Computed values

As measured, bulk Si3N4 (Fd-3m) has a band gap of 4.85 eV (powder, soft X-ray emission and absorption). With PBE+D3, we obtain for a (0001) slab of β-Si3N4 (7.3 Å film) a calculated direct band gap of 1.875 eV.

With rev-vdW-DF2, we obtain for a neutral Te-on-Se antisite (site 3 of 3) in TaMoSe3Te [P3m1] (24-atom cell) an average outward displacement of the defect's nearest neighbors of 0.046 Å and a maximum atomic displacement in the host lattice of 0.090 Å.

Calculations on Ge2Sb2Se2S3 [Cm] with DFT (PBE) yield an average distance d_avg from S to the 5 nearest atoms of 2.819 Å.

With r2SCAN meta-GGA, we obtain for a Ru atom occupying a Co lattice site (Ru_Co) (next to 12 Co) in tetragonal FeCo3 [#123] (1 in 24) a substitutional energy of 0.7 eV.

Calculations on Ir3Pd [Pm-3m] with DFT (PBE) yield a polycrystalline P-wave velocity of 5.017 km s⁻¹, a polycrystalline transverse sound velocity of 2.695 km s⁻¹ and a Debye temperature from elastic constants of 366.1 K.

Calculations on monoclinic ordered Sb2Se1.5TeS0.5 [#6] with PBE+D3 (remark: doubtful: it includes the strain energy of another functional's geometry) yield an excess enthalpy over a mechanical mixture of P2/m Sb4Se3Te3 and P2/m Sb4Se3S3 of 6.295 meV/atom.

With PBE+D3(BJ), we obtain for a sheet of RuOCl2 [Immm] (1 layer) a mean distance to the closest neighbouring atom of 2.114 Å, a thickness between the outermost atoms of 3.243 Å, a lattice parameter along the a axis of 3.532 Å and a cell parameter along the b axis of 3.661 Å.

As measured, W (Im-3m) has a mean surface energy of 2.9 J/m² (crystal-vapour). With DFT (PBEsol), we obtain for a (111) slab of A15 W (6.9 Å film) a surface energy of 3.9 J/m².

With DFT (PBEsol), we obtain for the (100) surface of HfZrAl6 [I4mm] (6.0 Å film) a work function Φ of 4.4 eV.

Calculations on the neutral O vacancy (V_O) (site 1 of 3) in orthorhombic ordered Ge0.25Si0.75O2 [#65] (24-atom cell) with optB86b-vdW yield a calculated largest E_g near the Fermi energy of 2.894 eV and a calculated gap between the highest occupied and lowest unoccupied levels of 2.894 eV.

With GFN1-xTB (tight binding), we obtain for SnGeSi14 [Cm] a G_H of 41.04 GPa, a VRH-averaged elastic modulus E of 105.3 GPa, a highest zone-center phonon frequency of the computed cell of 450.7 cm^-1, an excess enthalpy over a mechanical mixture of Pm GeSi7 and Pm SnSi7 of -12.56 meV/atom, a VRH Poisson's ratio of 0.283 and a H_V (empirical estimate) of 6.197 GPa.

With DFT (PBE), we obtain for CoRh2Al3 [P-3m1] a formation enthalpy of -0.9 eV/atom.